DFT results

Experimentally, unstrained C18H12N4 (P-1) has a volume of 11.19 Å³/atom (295 K, diffraction). When C18H12N4 (P-1) (-1.5% biaxial strain in the (001) plane) is calculated with PET-OMat-S+D3(BJ) (machine-learned potential), the cell volume per atom is 10.4 Å³ per atom. When tetragonal intermetallic Fe5GaAl2 (P4/mmm) is calculated with PBEsol+DMFT, the largest local d moment surviving at long times in the paramagnet is 2.202 μB and the maximum instantaneous local moment of a d shell is 2.529 μB. When trigonal zirconium molybdenum chromium nitride (ZrMo2CrN4) (P3m1) is calculated with hybrid DFT (HSE06), the theoretical Eg is 0.00 eV. When monoclinic Pd3Ni3Ge2Si2 (Cm) is calculated with PET-OMat-S (machine-learned potential), the minimum optical phonon frequency ω_min at the Γ point (imaginary modes negative) is 49.18 cm⁻¹. When tetragonal intermetallic Ta3Fe2Cu (P4/mmm) is calculated with DFT (PBEsol), the theoretical Eg is 0.00 eV. When HfZr3Sn2As2 (P3m1) is calculated with DFT (r2SCAN), the bulk modulus B is 108 GPa. We ran DFT (r2SCAN) on tetragonal intermetallic CuAl8 (I4/mmm) and found that its density of states within about 0.2 eV of the Fermi energy is 0.299 states/eV per atom, its GH is 53.27 GPa, its E_VRH is 135.5 GPa, its c11 is 176.3 GPa, its c12 is 62.31 GPa and its c13 is 61.24 GPa. When tetragonal niobium gallium bismuth antimonide (Nb4Ga4BiSb3) (I4mm) is calculated with DFT (PBEsol), the cell volume per atom is 19.1 Å³ per atom. We ran DFT-LDA on monoclinic intermetallic Ru4CoIr7 (C2) (ε_[010] = -1.2%, uniaxial) and found that its density of states within about 0.4 eV of the Fermi energy is 0.991 states/eV per atom. We ran TM on V5IrSi2 (P-4m2) and found that its density of states within about 0.2 eV of the Fermi energy is 0.651 states/eV per atom. We ran DFT (PBEsol) on tetragonal C4H12Cl2CoN20 (P4nc) (external pressure of 4 GPa) (remark: without LO-TO splitting) and found that its highest Γ-point phonon frequency is 3431 cm⁻¹. We ran PET-OMat-S (machine-learned potential) on trigonal sodium lithium zinc sulfide (NaLiZnS2) (P3m1) (under biaxial strain of -0.75% in the (0001) plane) and found that its cell volume per atom is 18.6 Å³ per atom. We ran SevenNet-l3i5 (machine-learned potential) on trigonal barium molybdenum tungsten oxide (BaMoWO6) (P-31c) and found that its cell volume per atom is 16.2 Å³ per atom. When rhombohedral intermetallic Sr2RhAl (R3m) is calculated with hybrid DFT (HSE06), the minimum optical phonon frequency ω_min at the Γ point (imaginary modes negative) is 66.45 cm⁻¹. We ran optB88-vdW on InPS (C2/m) and found that its effective mass of electrons is 0.23 m0. When triclinic C22H24Te4 (P-1) is calculated with r²SCAN+D3(BJ), the ρ is 2.338 g cm⁻³, the ⟨dNN⟩ is 1.233 Å, the lattice parameter along the a axis is 6.896 Å, the lattice parameter b is 9.699 Å, the c lattice constant is 17.07 Å and the Te-site bond length averaged over the 2 nearest neighbours is 2.102 Å.